LDA predicts that hexagonal MnRh3B2C2 [No. 187] has an enthalpy of formation of 0.06 eV atom⁻¹.
PBEsol predicts that a 2D form of PbCdBr4 has an E_vac − E_VBM of 6.68 eV.
PBE+D3(BJ) gives hexagonal VTaSe4 [No. 187] (-1.6% biaxial strain in the (0001) plane) an average volume per atom of 19.4 Å³ per atom.
WC gives a sheet of GaAsP2 (+0.75% uniaxial strain along a shortest lattice vector) (remark: doubtful) a CBM depth below vacuum of 5.32 eV.
MACE-MPA-0 (machine-learned potential) predicts that monoclinic ordered Zr0.5Ti0.5N [No. 10] (+2.4% uniaxial strain along [001]) has an E_strained − E_unstrained of 5.560 meV atom⁻¹ and a longitudinal stress in uniaxial tension (+) or compression (−) of 6.833 GPa.
In experiments on Sr3V2O8 (R-3m), the band gap is 3.75 eV (powder, UV-vis diffuse reflectance). PBEsol predicts that palmierite-type Sr3V2O8 has a theoretical lowest direct band-gap energy E_dir of 3.769 eV.
revPBE predicts that trigonal YGa3N4 [No. 156] has a theoretical lowest direct band-gap energy E_dir of 1.710 eV.
optB88-vdW predicts that tetragonal Cs2YAgCl6 [No. 123] (P4/mmm order with 33% unlike pairs) (remark: doubtful: it includes the strain energy of another functional's geometry) has a relative energy vs. Fm-3m ordering of 60.90 meV atom⁻¹.